Simulation summary

compound, symmetry, system, functional, remark, result, measured
hexagonal ordered Si0.25Ge0.75, "P-6m2, hexagonal", -, MACE-MPA-0 (machine-learned potential), -, V/N 22.7 Å³/atom, -
Ta2Rh, I4/mcm, -, r2SCAN, -, ΔHf -0.32 eV atom⁻¹, -
InSb, P4/mmm, -, PBEsol, without LO-TO splitting, top zone-centre optical mode 122 cm-1, "InSb (zincblende, F-43m): highest zone-centre phonon 179.6 cm⁻¹ (300 K, polarized micro-Raman)"
rhombohedral ordered AlP0.5Sb0.5, "R3m, rhombohedral", -, revTPSS, -, lowest Γ-point phonon frequency excluding acoustic modes (imaginary reported as negative) 69.06 cm-1, -
orthorhombic Ca2 F12 Ta1 Y1, "C222, orthorhombic", cell parameters taken from Sr2YTaF12, LDA, -, theoretical minimum direct band gap 4.513 eV, -
layered perovskite Sr2MoO4, -, (100) plane strained biaxially by -1.6%, PBE, -, theoretical electronic band gap 0.00 eV, "unstrained Sr2MoO4 (I4/mmm): band gap 0 eV (a metal, no gap)"
tetragonal Cu1 Li3 O3, "P42/mnm, tetragonal", "+3% biaxial strain parallel to (001), zero out-of-plane strain", B3LYP, -, theoretical electronic band gap 2.94 eV, "Cu1 Li3 O3 (phase not stated): band gap 0.88 eV (298 K, n-type)"
tetragonal ordered Cd0.5Hg0.5O, "P4/mmm, tetragonal", -, PBEsol, -, V/N 13.7 Å³/atom, Cd0.5Hg0.5O (C2/m): volume 15.04 Å³/atom (diffraction)
monoclinic As1 Li6 Nb1 O8, "P2, monoclinic", +2% [010] uniaxial strain, vdW-DF-C09, -, theoretical minimum direct band gap 3.021 eV, -
monoclinic Ge1 Rb2 S3, "C2/m, monoclinic", -, PBE, -, unit cell dimension a 13.77 Å; unit cell dimension b 7.002 Å; unit cell dimension c 9.881 Å; ρ 2.914 g/cm^3; mean nearest-neighbour (NN) spacing 2.607 Å; angle between the a and c axes of the conventional cell 125.6 deg, -
C15 ZrFe2, Fd-3m, "-2.25% uniaxial strain along [110], other dimensions held", EAM (force field), -, strain-induced change in total energy 7.735 meV/atom; uniaxial stress (tension positive) -8.138 GPa, -
trigonal ordered Hf1.5Ti0.5AlC, "P-3m1, trigonal", "P-3m1 ordering, 0% unlike pairs", r2SCAN, -, density of electronic states g(E) within roughly 0.4 eV on either side of the Fermi level 0.315 states/eV per atom; relative energy E_rel (reference: P3m1 ordering) 1.387 meV/atom, -
tetragonal NbTe4 (niobium tetratelluride), "P4/mcc, tetragonal", -, r2SCAN, -, V/N 30.2 Å³/atom, volume 27.67 Å³/atom (diffraction)
ferroelectric sodium nitrite, -, +0.8% [010] uniaxial strain, PBE, -, theoretical minimum direct band gap 2.560 eV, unstrained NaNO2 (Imm2): optical gap 3.14 eV (293 K)
tetragonal Cu1 Mn1 Te2, "P4/mmm, tetragonal", -, PBEsol, -, spin polarization near EF -7.73 %; maximum site-projected spin moment 3.855 μ_B, -
tetragonal As1 Cr1 S1 Y1, "P4/nmm, tetragonal", -, PBE, doubtful: it includes the strain energy of another functional's geometry, ΔHf -0.92 eV atom⁻¹, -
trigonal Al1 Ge2 Sb1 Te5, "P3m1, trigonal", at 3 GPa, rVV10, -, V/N 28.0 Å³/atom, -
FeCl3, -, sheet, r2SCAN, -, ionization potential (IP) 7.88 eV, -
BaSrHf2O6, Imm2, at 5 GPa, HSE06+D3(BJ)-ATM, -, theoretical minimum direct band gap 5.618 eV, -
MgHg3O4, Pm, -, SevenNet-l3i5 (machine-learned potential), -, V/N 16.8 Å³/atom, -
In3P2As, Pmm2, -2% biaxial strain in the (001) plane, PBEsol, -, strain-induced change in total energy 5.782 meV/atom; mean in-plane stress σ∥ (positive = tensile) -1.785 GPa, -
tetragonal ScCrO3 (scandium chromite), "P4mm, tetragonal", at 3 GPa, MACE-MPA-0 (machine-learned potential), -, V/N 12.0 Å³/atom, -
monoclinic ordered W0.5Mo0.5O3, "Pc, monoclinic", under +3.6% shear between [001] and [010], HSE06@PBE, -, theoretical electronic band gap 3.30 eV, -
A15 V3Ge, Pm-3n, -3% biaxial strain in the (001) plane, PBEsol, -, density of electronic states g(E) within roughly 0.2 eV on either side of the Fermi level 1.140 states/eV per atom; mean in-plane stress σ∥ (positive = tensile) -10.38 GPa, -
trigonal Bi3 Fe1 O6, "P31c, trigonal", -, PBE+U, -, magnetization M 0.00 Bohr magnetons per atom, -
cubic perovskite PbSnO3, Pm-3m, -, PBEsol, -, V/N 13.5 Å³/atom, PbSnO3 (Fd-3m): volume 15.39 Å³/atom (diffraction)
trigonal ordered Cd0.5Zn0.5Te, "P3m1, trigonal", -, PBE, -, elastic constant C33 76.07 GPa; elastic constant C44 13.82 GPa; Poisson's ratio (Hill) 0.313; isotropic aggregate VP 3.301 km s⁻¹; transverse acoustic velocity vT in polycrystalline form 1.721 km s⁻¹; Debye temperature ΘD from the average sound velocity 179.1 K, -
wurtzite CuCl, P63mc, +3% biaxial strain in the (0001) plane, PET-OMat-S (machine-learned potential), -, V/N 20.3 Å³/atom, unstrained CuCl (P63mc): volume 21.25 Å³/atom (diffraction)
orthorhombic ordered In0.5Ga0.5P0.75Sb0.25, "Amm2, orthorhombic", "ε = -2.4% along [100], all other strain components zero", LDA, -, strain-induced change in total energy 5.574 meV/atom; uniaxial stress (tension positive) -3.114 GPa, -
rhombohedral S4 Se3 Zn7, "R3m, rhombohedral", -, TPSS, doubtful: it includes the strain energy of another functional's geometry, ΔHf -0.72 eV atom⁻¹, -
wurtzite gallium antimonide, "P63mc, hexagonal", at 2 GPa, LDA, -, V/N 26.7 Å³/atom, -
rhombohedral ordered PbS0.5Se0.5, "R-3m, rhombohedral", (0001) plane strained biaxially by +0.5%, r2SCAN, -, V/N 28.2 Å³/atom, -